PtHfSi in Pnma, -1% biaxial strain in the (001) plane | PBEsol | cell volume per atom 15.6 Å3/atom [experimental value: unstrained PtHfSi (Pnma): volume = 15.91 Å³/atom (diffraction)]
demicheleite-(I) (bismuth sulfoiodide) | r2SCAN+rVV10 | cell volume per atom 31.0 Å3/atom [experimental value: volume = 29.62 Å³/atom (diffraction)]
AlMn in P4/mmm | PBEsol (remark: not the ground state) | cell volume per atom 12.4 Å3/atom
SnGeSi in Cm | LDA | cell volume per atom 24.3 Å3/atom
CoFe6Mo in P-6m2 | MACE-MPA-0 (machine-learned potential) | cell volume per atom 11.8 Å3/atom
GaPbTe in R-3m, -0.5% biaxial strain in the (0001) plane | rev-vdW-DF2 | cell volume per atom 32.0 Å3/atom
SnAl2BaO6 in P4/mmm | PBE | cell volume per atom 11.1 Å3/atom
Zn3SeTe2 in I-4m2 | r2SCAN | cell volume per atom 26.4 Å3/atom
SnSi3CGe3 in Cm | PET-OMAD-S (machine-learned potential) | cell volume per atom 19.3 Å3/atom
hexagonal-diamond germanium in P63/mmc, -2% biaxial strain in the (0001) plane | PBE+rVV10L | cell volume per atom 23.1 Å3/atom [experimental value: unstrained Ge (Fd-3m): volume = 22.63 Å³/atom (diffraction)]
inverse spinel magnesium gallate in Imma | PET-OMAD-S (machine-learned potential) | cell volume per atom 10.2 Å3/atom
As4S4TeSe in Imm2 | r2SCAN+D3(BJ) | cell volume per atom 28.3 Å3/atom